Simulation summary

InAlMgGeO6 (R3, no. 146), at the lattice parameters of MgAlInSnO6 by LDA => calculated Eg 2.45 eV
Sc6TeO12 (R-3, no. 148) by TM => calculated Eg 4.05 eV
MgGa2SnN4 (magnesium gallium tin nitride) (Pmm2, no. 25), at the lattice parameters of MgSc2SnN4 by HSE06 => calculated Eg 1.14 eV
AlVO4 (aluminum vanadium oxide) (Cmcm, no. 63) by PBEsol => calculated Eg 3.11 eV
V4CrMn intermetallic (P4/mmm, no. 123), ε_biax = +2.4% in the (100) plane by HSE06 => calculated Eg 0.00 eV
Ca4Sn2S3O5 (Pm), -1% biaxial strain in the (001) plane by PBEsol => calculated Eg 0.79 eV
orthorhombic Re2U, ε_biax = +1% in the (001) plane by HSE06 => calculated Eg 0.00 eV
WNbTa6C4N4 (Fmm2, no. 42) by HSE06 => calculated Eg 0.00 eV
Hf3Ru4Zn intermetallic (R-3m, no. 166), ε_biax = +2% in the (0001) plane by r2SCAN => calculated Eg 0.00 eV
Sn6Pb5Si5 (tin lead silicide) (P3m1, no. 156) by HSE06 => calculated Eg 0.00 eV
coronene (C24H12), at 4 GPa by M06-2X => calculated Eg 4.78 eV; vs measured: C24H12 (P21/c): optical gap = 2.8 eV (film, 100 nm, electron energy-loss spectroscopy)
CdSe (P3121) by HSE06 (remark: doubtful) => calculated Eg 0.94 eV; vs measured: CdSe (phase not stated): band gap = 1.7 eV (bulk macrocrystals)
C8H6O2 (P21/c, no. 14) by SCC-DFTB+LJ (tight binding) => calculated Eg 3.60 eV
C7H7FO4 (P-1, no. 2) by PBEsol+D3 => calculated Eg 2.66 eV
Y5LiIn4 intermetallic (P4/mmm, no. 123) by PBEsol => calculated Eg 0.00 eV
WRu8 (I4/mmm) by HSE12 => calculated Eg 0.00 eV